Computed values

| Crystal | Space group | System | Theory | Cell volume per atom [A^3/atom] | observed |
|---|---|---|---|---|---|
| 3R-WSe$_{2}$ | R3m | at a pressure of 2 GPa | GFN1-xTB (tight binding) | 18 | WSe2 (P63/mmc) at ambient pressure: volume = 20.26 Å³/atom (diffraction) |
| trigonal GeBi$_{3}$InSe$_{7}$ | P3m1 | - | r2SCAN+rVV10 | 27 | - |
| hexagonal SiO$_{2}$ | P6$_{5}$22 | +1.5% axial strain in the [0001] direction | PBE | 18 | unstrained SiO2 (P3221): volume = 12.58 Å³/atom (298 K, diffraction) |
| As4NI | P3m1 | - | LDA | 20 | - |
| monoclinic ordered Ga$_{0.5}$Sc$_{0.25}$In$_{0.25}$N | P2/m | - | LDA | 10 | - |
| monoclinic La$_{3}$Al$_{3}$N$_{2}$O$_{6}$ | Cm | - | PET-OMat-S (machine-learned potential) | 15 | - |
| orthorhombic MgZrTiO$_{5}$ | Amm2 | - | SCAN | 12 | - |
| tetragonal KAlF$_{4}$ | I-4m2 | - | LDA | 14 | KAlF4 (P4/mbm): volume = 13.04 Å³/atom (diffraction) |
| monoclinic TiPtTe$_{4}$ | P2/m | - | PBE+D3(BJ) | 25 | - |
| tetragonal NbSiC$_{2}$ | P-4m2 | - | MACE-MPA-0 (machine-learned potential) | 12 | - |
| laurite (RuS$_{2}$) | - | - | PBE | 15 | volume = 14.72 Å³/atom (diffraction) |
| rhombohedral MnHfO$_{3}$ | R3c | - | MACE-MPA-0 (machine-learned potential) | 13 | - |
| Ag3LiS2 | Ibam | -0.75% uniaxial strain along [100] | CHGNet 0.3.0 (machine-learned potential) | 22 | - |
| RuFeSe4 | P2/m | - | r2SCAN | 17 | - |
| trigonal Al$_{3}$AsSb$_{2}$ | P3m1 | - | PET-OMAD-S (machine-learned potential) | 27 | - |
| trigonal InB$_{2}$Sb$_{3}$ | P3m1 | - | r2SCAN | 24 | - |